Crystal	Functional	Volume [Å³ per atom]	expt.
tetragonal SrTiO3	r²SCAN+rVV10	11.8	volume = 11.84 Å³/atom (diffraction)